Simulation summary

triclinic CsGa27Ge25Te26 (P1), non-spin-polarized | r2SCAN+rVV10 | density 5.00 g/cm³ | cohesive energy 3.44 eV/atom
orthorhombic BaBr2 | r2SCAN+rVV10 | volume 33.6 Å³/atom [observed: volume = 33.90 Å³/atom (diffraction)]